Computed values

AlTi2N3 (P3m1) was studied in r²SCAN, where its volume equals 10 Å³/atom.

Within r²SCAN, AgTiVO5 (Pmn21) is found to have a volume of 13 Å³/atom.

(CH3Cl)2(Cl2) (P-1) was studied in rev-vdW-DF2, where its volume equals 15 Å³/atom.

Within r²SCAN, the (131) surface of Y3Mg2NbN6 (C2/m) is found to have a surface energy of 1.0 J/m2.

rhombohedral Ti$_2$Al$_4$C$_5$ (R$\bar{3}$m, No. 166) was studied in r²SCAN, where its bulk modulus equals 200 GPa.

Within r²SCAN, AuRuO2 (Cmc21) is found to have an energy of formation of -0.8 eV/atom.

orthorhombic C$_2$NF$_3$ (Pnma, No. 62) was studied in G₀W₀@r²SCAN, where its calculated least direct gap by G0W0 with spin-orbit coupling equals 13.29 eV and its calculated excess of the least direct gap over the band gap by G0W0 with spin-orbit coupling equals 0.00 eV.

Within SCAN, tetragonal MgB$_{26}$ (P$\bar{4}$n2, No. 118) is found to have a volume of 7 Å³/atom.

monoclinic Ba$_2$NiGe$_2$P$_5$ (C2/m, No. 12) was studied in r²SCAN, where its density equals 4.57 g/cm³, its cohesive energy equals 3.92 eV/atom and its states at Fermi level equals 0.254 per eV per atom.

Within r²SCAN, tetragonal MnIrGa (I$\bar{4}$m2, No. 119) is found to have a bulk modulus of 137 GPa.

monoclinic Co$_3$Si$_5$ (C2/m, No. 12) was studied in r²SCAN, where its net moment equals 0.0 μB/atom.

Within the RPA on formation and cohesion (on r²SCAN's orbitals), tetragonal Pd$_3$Si (I4/mcm, No. 140) is found to have a cohesive energy by the RPA of 4.31 eV per atom and a formation energy by the RPA of -0.51 eV per atom. In the lab, Pd3Si (Pnma) shows a formation enthalpy of -252.3 kJ/mol.

Within r²SCAN, tetragonal Gd$_4$O$_5$ (I4cm, No. 108) is found to have a volume of 18 Å³/atom.

rhombohedral Co$_6$AgAl (R$\bar{3}$m, No. 166) was studied in r²SCAN, where its shear modulus equals 73 GPa and its Young's modulus equals 192 GPa.

Within r²SCAN+U, BeMn8SiB10O24Te2 (P-4) is found to have a bulk modulus of 159 GPa.

Within r²SCAN, Ti2W3Pt (P4/mmm) is found to have a net moment of 0.0 μB/atom.

Within r²SCAN, orthorhombic Mn$_2$Ni$_3$Ga (Cmmm, No. 65) is found to have a shear modulus of 74 GPa and a Young's modulus of 193 GPa.

Within r²SCAN+U, rhombohedral Mn$_2$CrOsO$_6$ (R3, No. 146) is found to have a largest atomic moment of 4.10 μB, a magnetisation of 1.10 T and a lead of parallel spins over the best other order of -138 meV per magnetic atom.

orthorhombic TbTiVN$_4$ (Pna2$_1$, No. 33) was studied in r²SCAN+rVV10, where its energy of formation equals -1.6 eV/atom.

rhombohedral AlMo$_7$O$_{12}$ (R$\bar{3}$, No. 148) was studied in r²SCAN+U, where its shear modulus equals 69 GPa and its Young's modulus equals 184 GPa.

Within r²SCAN, hexagonal AlV$_8$N$_9$ (P6$_3$/mmc, No. 194) is found to have a shear modulus of 278.1 GPa and a Young's modulus of 658 GPa.

Al2SiO5 (C2) was studied in r²SCAN, where its calculated band gap equals 4.9 eV. As measured, Al2SiO5 (Pnma) has a band gap of 9.1 eV (single crystal, XPS valence edge plus core-level electron energy loss onset).

tetragonal Hf$_4$CoPd$_5$Sn$_4$ (P$\bar{4}$2m, No. 111) (double counting: fixed, bands: r2scan, kelvin: 600) was studied in r²SCAN+DMFT at 600 K with a fixed double counting, paramagnetic, where its paramagnet's gap by DMFT equals 0.0 eV, its paramagnet's largest lasting local moment along one axis by DMFT equals 1.16 μB and its largest instantaneous local moment along one axis by DMFT equals 1.61 μB.

Within r²SCAN, orthorhombic ZnCrN$_2$ (Pna2$_1$, No. 33) is found to have a volume of 11 Å³/atom.

Within r²SCAN+U, LiFe3Mo2O8 (C2/m) is found to have a net moment of 0.0 μB/atom.

Within r²SCAN, hexagonal Ti$_3$Fe$_3$GaSi$_2$ (P$\bar{6}$2m, No. 189) is found to have a calculated band gap of 0.0 eV.

Within r²SCAN, the (21-30) surface of CaBe5P4 (P63mc) is found to have an ionization energy of 4.2 eV.

Within r²SCAN, hexagonal ScPdGe (P$\bar{6}$2m, No. 189) is found to have a net moment of 0.0 μB/atom.

cubic MgCoCuSn (F$\bar{4}$3m, No. 216) was studied in r²SCAN, where its shear modulus equals 48 GPa and its Young's modulus equals 121 GPa.

Within r²SCAN+U+rVV10, monoclinic MgCr(CO$_3$)$_2$ (P2/c, No. 13) is found to have a largest atomic moment of 3.17 μB, a magnetisation of 0.00 T and a lead of parallel spins over the best other order of -5 meV per magnetic atom.

A (031)-oriented surface of orthorhombic Pt$_3$Ga$_2$As (Pnma, No. 62) was studied in r²SCAN, where its surface energy equals 1.1 J/m2.

Within r²SCAN, trigonal CuCoCr$_2$Te$_6$ (P3m1, No. 156) (remark: the magnetic order is undecided) is found to have a largest atomic moment of 3.09 μB, a magnetisation of 0.26 T, a size of the spin polarisation at Fermi level of 17 % and a lead of parallel spins over the best other order of 0.0 meV per magnetic atom.